We ran DFT (PBE) on CaCdF₄ [R3̄m] and found that its cell parameter a is 3.888 Å, its unit cell dimension c is 19.12 Å, its theoretical density is 4.548 g/cc, its average nearest-neighbor distance is 2.382 Å, its min. F–1NN distance is 2.382 Å and its maximum distance from F to its first-shell neighbors is 2.389 Å.
We ran DFT (PBE) on GeO₆Si₂ [C222] (+3% biaxial strain in the (010) plane) and found that its E_strained − E_unstrained is 12.77 meV atom⁻¹ and its average in-plane stress (tensile positive) is 4.637 GPa.
We ran PET-MAD-S 1.6 (machine-learned potential) on AlGa₃N₂P₂ [Cm] (remark: without LO-TO splitting) and found that its top zone-centre optical mode is 690 cm-1.
We ran SevenNet-l3i5 (machine-learned potential) on ZnSnO3 [R32] and found that its Hill-averaged shear modulus GH is 48.50 GPa, its Young's modulus (Voigt–Reuss–Hill average) is 131.4 GPa, its elastic tensor component C11 is 241.4 GPa, its elastic tensor component C12 is 136.3 GPa, its elastic tensor component C13 is 95.26 GPa and its elastic tensor component C33 is 227.9 GPa.
We ran DFT (PBEsol) on Ba2YGaS5 [Cmc21] (-1% biaxial strain in the (010) plane) and found that its cell parameter a is 3.963 Å, its unit-cell edge length b is 18.13 Å, its unit cell dimension c is 12.64 Å, its theoretical density is 4.343 g/cc, its average nearest-neighbor distance is 2.577 Å and its min. S–1NN distance is 2.223 Å.
When Cd₂MgO₆Zn₃ [Cm] (+1.2% biaxial strain in the (100) plane) is calculated with DFT (PBEsol), the computed Eg^dir is 0.493 eV.
When Mg₅Se₄Te [I4̄m2] is calculated with DFT (PBEsol), the effective mass of electrons is 0.19 mₑ.
When WMoS2Se2 [P-6m2] is calculated with GFN1-xTB (tight binding) (remark: doubtful: it relaxed to a cell whose proportions differ from the given one's by over 8%), the cell volume per atom is 18 A^3/atom.
We ran EAM (force field) on W3Pt [Pm-3m] and found that its Hill-averaged shear modulus GH is 42.72 GPa, its Young's modulus (Voigt–Reuss–Hill average) is 118.4 GPa, its elastic tensor component C11 is 203.3 GPa, its elastic tensor component C12 is 157.6 GPa, its elastic tensor component C44 is 64.89 GPa and its Poisson's ratio (Hill) is 0.386.
We ran DFT (PBEsol) on CrSeTe [P3m1] (+2.25% shear strain between [0001] and [11-20]) and found that its density of states N(E) averaged over approximately EF ± 0.2 eV is 0.521 states/eV per atom, its mean magnitude of the group velocity on the Fermi surface is 4.366 10⁵ m/s, its spin polarization near EF is 55.22 % and its maximum spin magnetic moment on a single atom is 2.460 Bohr magnetons.
When Al₄SSe₂Te [P3m1] is calculated with PET-MAD-S 1.6+D3(BJ) (machine-learned potential), the cell volume per atom is 26 A^3/atom.
We ran HSEsol on MgZnO2 [P3m1] and found that its computed Eg^dir is 3.430 eV. When MgZnO2 (alloy, P63mc) is measured, the band gap is 4.5 eV (film).